DFT results

Mo substituting for Ga in delafossite CuGaO2 (R-3m) (25% Mo) was studied in evGW@r2SCAN, where its theoretical largest energy gap near the Fermi level equals 2.243 eV and its theoretical gap between the highest occupied and lowest unoccupied levels equals 2.243 eV. Experimentally, undoped CuGaO2 (R-3m) has a band gap of 2.55 eV (powder, optical absorption).
Ag3Mg3Pd2 (No. 189) was studied in r²SCAN, where its a equals 7.280 Å and its lattice parameter c equals 2.991 Å.
AsBiCa2O6 (No. 36) was studied in HSE, where its theoretical largest energy gap near the Fermi level equals 4.548 eV and its theoretical gap between the highest occupied and lowest unoccupied levels equals 4.548 eV.
Bi3Cs6Sb3Sn2 (No. 1) was studied in MS1, where its electronic DOS in a window of about ±0.4 eV centered on the Fermi energy equals 0.162 states/eV per atom.